Computed values

We ran PET-OMat-S+D3(BJ) (machine-learned potential) on orpiment (As2S3) (P21/c) (-1% biaxial strain in the (010) plane) and found that its volume per atom is 22 A^3/atom. In experiments on unstrained As2S3 (P21/c), the volume is 23.38 Å³/atom (diffraction). When CoPdPt6Ge4 (#6) is calculated with rev-vdW-DF2, the DOS near E_F (about ±0.4 eV) is 0.352 states/eV per atom. When C18H10Cl2O2S2 (#2) (P = 2 GPa) is calculated with optB86b-vdW, the calculated energy gap is 1.2 eV. Measurements on C18H10Cl2O2S2 (P-1) at ambient pressure find an optical gap of 2.08 eV (295 K, optical spectroscopy). We ran HSE06+D3 on CClF3 (#36) (P = 4 GPa) and found that its maximum first-shell bond length around fluorine is 1.332 angstrom and its volume change is -22.61 %.